{"compound": "BaPdS", "space_group": "P213, #198", "method": "PBEsol", "volume [Å³/atom]": 23.3}
{"compound": "Gd2Y2HO4TeF", "space_group": "I-4m2, #119", "method": "HSE06", "volume [Å³/atom]": 16.2}
{"compound": "vanadium monoxide", "space_group": "Cmcm, #63", "method": "r2SCAN", "volume [Å³/atom]": 9.7, "observed": "VO (Fm-3m): volume 8.57 Å³/atom (diffraction)"}
{"compound": "LaNiGa2", "space_group": "Cmcm, #63", "method": "r2SCAN", "volume [Å³/atom]": 19.8}
{"compound": "LaFe3IrSb12", "space_group": "R-3, #148", "method": "r2SCAN", "volume [Å³/atom]": 22.8}
{"compound": "MgZn3Te4", "space_group": "I-42m", "method": "r²SCAN+rVV10", "volume [Å³/atom]": 29.5}
{"compound": "PrFeN2", "space_group": "Cmcm, #63", "method": "r2SCAN", "volume [Å³/atom]": 13.4}
{"compound": "MgNi3B2", "space_group": "P6/mmm, #191", "method": "r2SCAN", "volume [Å³/atom]": 10.1}
{"compound": "Mg4Ag3", "space_group": "I4/mmm", "method": "r2SCAN", "volume [Å³/atom]": 18.6}
{"compound": "BaPbFeMoO6", "space_group": "R3m, #160", "method": "r2SCAN", "volume [Å³/atom]": 12.9}
{"compound": "Ti3V5Al", "space_group": "Imm2, #44", "method": "PBEsol", "volume [Å³/atom]": 14.3}
{"compound": "Al2SiO5", "space_group": "I41/amd, #141", "method": "HSE06", "volume [Å³/atom]": 9.9, "observed": "Al2SiO5 (P-1): volume 9.19 Å³/atom (diffraction)"}
{"compound": "CrRuB4", "space_group": "Pmma, #51", "method": "SCAN", "volume [Å³/atom]": 8.3}
{"compound": "Cu2GaAlSe4", "space_group": "I-42m", "method": "r2SCAN", "volume [Å³/atom]": 21.7}
{"compound": "Y2Pd2O7", "space_group": "Fd-3m, #227", "method": "r2SCAN", "volume [Å³/atom]": 11.9}
{"compound": "Be2PH", "space_group": "Pmc21, #26", "method": "r²SCAN+rVV10", "volume [Å³/atom]": 11.1}
{"compound": "BaLaNb2O3N3", "space_group": "Pmc21, #26", "method": "r²SCANh", "volume [Å³/atom]": 13.7}
{"compound": "Na2ZnSn4Ge", "space_group": "Cc, #9", "method": "r2SCAN", "volume [Å³/atom]": 26.7}
{"compound": "IrGe2", "space_group": "Fm-3m, #225", "method": "r²SCAN+rVV10", "volume [Å³/atom]": 17.1}
{"compound": "KMgSbTe", "space_group": "P4/nmm", "method": "r2SCAN", "volume [Å³/atom]": 33.8}
{"compound": "lanthanum gallium garnet", "space_group": "C2, #5", "method": "HSE06", "volume [Å³/atom]": 14.1}
{"compound": "sodium hexafluorohafnate", "space_group": "P-62m, #189", "method": "r2SCAN", "volume [Å³/atom]": 11.0}
{"compound": "Cs2AgNbTe4", "space_group": "C2, #5", "method": "r²SCAN+rVV10", "volume [Å³/atom]": 39.1}
{"compound": "NaBaCdBi", "space_group": "F-43m, #216", "method": "r²SCAN+rVV10", "volume [Å³/atom]": 33.2}
{"compound": "Mg4Pd3Cu", "space_group": "Im-3m, #229", "method": "r2SCAN", "volume [Å³/atom]": 15.7}
{"compound": "NaLi11P4", "space_group": "P3m1", "method": "r²SCAN+rVV10", "volume [Å³/atom]": 15.3}
{"compound": "MoNS", "space_group": "R-3m, #166", "method": "r²SCAN+rVV10", "volume [Å³/atom]": 13.5}
{"compound": "CsRbHfO3", "space_group": "P21/m, #11", "method": "r2SCAN", "volume [Å³/atom]": 20.4}
{"compound": "zircon-type NbBO4", "method": "HSE06", "volume [Å³/atom]": 8.8, "observed": "volume 8.81 Å³/atom (diffraction)"}
{"compound": "TiVO2", "space_group": "Pbcm, #57", "method": "r²SCAN+U", "volume [Å³/atom]": 10.1}
{"compound": "TiV2W", "space_group": "Fm-3m", "method": "r2SCAN", "volume [Å³/atom]": 15.0}
{"compound": "Co3Ni7", "space_group": "C2/m", "method": "r2SCAN", "volume [Å³/atom]": 10.6}